Calculated properties

Calculations on Na3AlSe3 in P21/c with HSE06 yield a theoretical minimum direct band gap of 3.65 eV and a theoretical band gap in the presence of spin-orbit coupling of 3.47 eV.
With HSE06, we obtain for SrMn2PN2 in P2_1 a theoretical minimum direct band gap of 0.77 eV.
Calculations on KNi(SO4)F in Pna2_1 with HSE06 yield a theoretical minimum direct band gap of 5.74 eV.
Calculations on Ba3Lu4O9 in R3 with HSE06 yield a theoretical minimum direct band gap of 5.00 eV, a theoretical band gap in the presence of spin-orbit coupling of 4.97 eV and a theoretical minimum direct band gap with spin-orbit coupling of 4.97 eV. In experiments on it, the band gap is 5.64 eV (powder, diffuse reflectance).
With r2SCAN+rVV10, we obtain for C17H16INO2 in P2_1 a theoretical minimum direct band gap of 3.17 eV and a theoretical band gap in the presence of spin-orbit coupling of 3.00 eV.
Calculations on Hg2As3Br in C2/c with HSE06 yield a theoretical minimum direct band gap of 1.82 eV, a theoretical band gap in the presence of spin-orbit coupling of 1.45 eV and a theoretical minimum direct band gap with spin-orbit coupling of 1.79 eV.
With HSE06, we obtain for Na2NpSnSe4 in P2/m a theoretical minimum direct band gap of 0.93 eV.
Calculations on Li2Rh2GeO6 in C2/m with r2SCAN yield a theoretical minimum direct band gap of 2.23 eV.
With HSE06, we obtain for Cu3Ti2Ta2O12 in C2/m a theoretical minimum direct band gap of 3.40 eV and a theoretical band gap in the presence of spin-orbit coupling of 3.24 eV.
With HSE06, we obtain for RhPoAt in C2/m a theoretical minimum direct band gap of 0.79 eV and a theoretical band gap in the presence of spin-orbit coupling of 0.00 eV.
Calculations on KTlCdGeTe4 in I222 with r2SCAN+rVV10 yield a theoretical minimum direct band gap of 1.28 eV and a theoretical band gap in the presence of spin-orbit coupling of 0.93 eV.
With HSE06, we obtain for Rb3Bi2InS6 in C2/m a theoretical minimum direct band gap of 2.43 eV, a theoretical band gap in the presence of spin-orbit coupling of 1.89 eV and a theoretical minimum direct band gap with spin-orbit coupling of 1.91 eV.